First-principles data

- tetragonal CrB (space group I41/amd): DFT (PBEsol) atomic volume 8.1 Å^3/atom [observed: CrB (Cmcm): volume 8.50 Å³/atom (diffraction)]
- orthorhombic MoP2 (space group Cmc2_1, orthorhombic): SevenNet-l3i5 (machine-learned potential) atomic volume 14.9 Å^3/atom
- hexagonal WTiC2 (space group P-6m2, hexagonal): SevenNet-0 (machine-learned potential) atomic volume 12.2 Å^3/atom
- rhombohedral InScZnO4 (space group R3m, rhombohedral): DFT (PBEsol) atomic volume 12.5 Å^3/atom
- Cu4OSe (space group P-43m): DFT (PBEsol) atomic volume 17.0 Å^3/atom
- orthorhombic FeCoPt2 (space group Pmmm, orthorhombic): EAM (force field) atomic volume 12.8 Å^3/atom
- monoclinic Pd3PtGe2Si2 (space group Pm, monoclinic): DFT (PBEsol) atomic volume 15.3 Å^3/atom
- monoclinic InB3N4 (space group Pm, monoclinic): DFT (PBEsol) atomic volume 8.6 Å^3/atom
- monoclinic Al2Ga2P3As (space group Cm, monoclinic): DFT-LDA atomic volume 20.6 Å^3/atom
- MgZnGe4O10 (space group Amm2): DFT (PBE) atomic volume 11.1 Å^3/atom
- R8 Sn (space group R-3, rhombohedral): DFT (PBEsol) atomic volume 30.2 Å^3/atom [observed: Sn (I41/amd): volume 27.06 Å³/atom (298 K, diffraction)]
- monoclinic ordered MoS1.5Se0.5 (space group P2_1/m, monoclinic): optB88-vdW atomic volume 19.3 Å^3/atom